{"formula": "ordered Sn0.125Ge0.125Si0.75", "sg": "P-42m, No. 111", "xc": "r²SCANh", "calculated band gap [eV]": 0.76}
{"formula": "VTaO5", "sg": "P21/m, No. 11", "case": "(010) in-plane biaxial strain of -1.5%", "xc": "DFT (PBEsol)", "calculated band gap [eV]": 1.49}
{"formula": "wurtzite aluminum nitride", "sg": "P63mc, No. 186", "case": "at 10 GPa", "xc": "HSE06 hybrid DFT", "calculated band gap [eV]": 5.98, "measured": "AlN (P63mc) at ambient pressure: band gap 6.28 eV"}
{"formula": "VZrC2", "sg": "P4/mmm, No. 123", "case": "(001) in-plane biaxial strain of -1.5%", "xc": "r2SCAN meta-GGA", "calculated band gap [eV]": 0.00}
{"formula": "GaTlPAs", "sg": "P3m1, No. 156", "case": "under uniaxial strain of -2% in the [0001] direction", "xc": "DFT (PBEsol)", "calculated band gap [eV]": 0.00}
{"formula": "AlYN2", "sg": "R-3m, No. 166", "xc": "HSEsol", "calculated band gap [eV]": 1.70}
{"formula": "alpha-quartz SiO2", "sg": "P3121", "case": "-3% biaxial strain in the (0001) plane, other dimensions held", "xc": "r²SCAN+D4", "calculated band gap [eV]": 6.69, "measured": "unstrained SiO2 (quartz, P3121): band gap 9.0 eV (approximate)"}
{"formula": "rubidium trisulfide (Rb2S3)", "sg": "Cmc21, No. 36", "case": "(100) in-plane biaxial strain of -1%", "xc": "HSE06@PBE", "calculated band gap [eV]": 2.30}
{"formula": "Zr3Si5C8", "sg": "P-4, No. 81", "case": "+1.5% biaxial (100) strain at constant perpendicular cell length", "xc": "HSE06@PBE", "calculated band gap [eV]": 1.20}
{"formula": "wurtzite zinc oxide", "case": "+3% biaxial (0001) strain at constant perpendicular cell length", "xc": "MS2", "calculated band gap [eV]": 0.71, "measured": "unstrained ZnO (hexagonal, P63mc): band gap 3.35 eV"}
{"formula": "Bi2Mg2Yb", "sg": "P-3m1, No. 164", "case": "(0001) in-plane biaxial strain of +2.4%", "xc": "HSE06 hybrid DFT", "remark": "4f levels left out", "calculated band gap [eV]": 0.58, "measured": "unstrained Bi2Mg2Yb (P-3m1): band gap 0.3 eV (powder, thermal gap from Arrhenius fit of intrinsic resistivity)"}
{"formula": "BiLi2SbTe4", "sg": "Pmma, No. 51", "xc": "DFT (PBE)", "calculated band gap [eV]": 0.00}
{"formula": "Cr4S3Se3", "sg": "R3", "case": "+1.6% uniaxial strain along [0001]", "xc": "HSE06 hybrid DFT", "calculated band gap [eV]": 0.67}
{"formula": "ordered W0.25Mo0.75Te2", "sg": "Pmm2, No. 25", "xc": "DFT (PBE)", "calculated band gap [eV]": 0.75}
{"formula": "NbSSe", "sg": "P-6m2, No. 187", "xc": "GFN1-xTB (tight binding)", "calculated band gap [eV]": 0.00}
{"formula": "SnTi4C3Ge2", "sg": "P3m1", "xc": "r2SCAN meta-GGA", "calculated band gap [eV]": 0.00}
{"formula": "Cd2CaAs2", "sg": "P-3m1, No. 164", "case": "(0001) in-plane biaxial strain of +1.5%", "xc": "WC", "calculated band gap [eV]": 0.26}
{"formula": "t-selenium", "case": "(10-10) in-plane biaxial strain of +0.8%", "xc": "HSE06 hybrid DFT", "calculated band gap [eV]": 1.01, "measured": "unstrained Se (P3121): band gap 1.8 eV (298 K)"}
{"formula": "NaLiClBr", "sg": "R3m", "case": "-2.25% uniaxial strain along [0001], other dimensions held", "xc": "DFT (PBE)", "calculated band gap [eV]": 4.63}
{"formula": "fluorite-type tin dioxide", "xc": "r2SCAN meta-GGA", "calculated band gap [eV]": 0.79, "measured": "SnO2 (P42/mnm): band gap 3.6 eV (300 K, optical)"}
{"formula": "AlGa2N3", "sg": "P3m1, No. 156", "case": "under uniaxial strain of +0.8% in the [0001] direction", "xc": "PBE0@PBE", "calculated band gap [eV]": 4.22, "measured": "AlGa2N3 (alloy, P63mc): band gap 4.09 eV (film, photoluminescence peak)"}
{"formula": "PdAu", "sg": "R-3m", "xc": "vdW-DF-cx", "calculated band gap [eV]": 0.00}
{"formula": "TlKBr2", "sg": "P-3m1, No. 164", "xc": "PBE0@PBE", "calculated band gap [eV]": 4.74}
{"formula": "cubic CaZrO3", "sg": "Pm-3m", "case": "at 3 GPa", "xc": "HSE06@PBE", "calculated band gap [eV]": 5.30}